Computed values

HSE06, corrected for spin-orbit coupling gives rhombohedral bismuth telluride (R3̄m) a calculated band gap of 0.1 eV. When it is measured, the band gap is 0.17 eV (rhombohedral tetradymite). revPBE+D3 gives Li₂Mo₂O₁₁Se₂ (Pmn2₁) a calculated band gap of 2.4 eV. HSE06 with spin-orbit coupling predicts that cadmium germanium phosphide chalcopyrite (using the r²SCAN-relaxed structure) has a calculated band gap of 1.7 eV. Measurements on it find a band gap of 1.8 eV (chalcopyrite, 298 K). PBE0 predicts that Na3WO4Cl (P4/nmm) has a calculated band gap of 7.0 eV.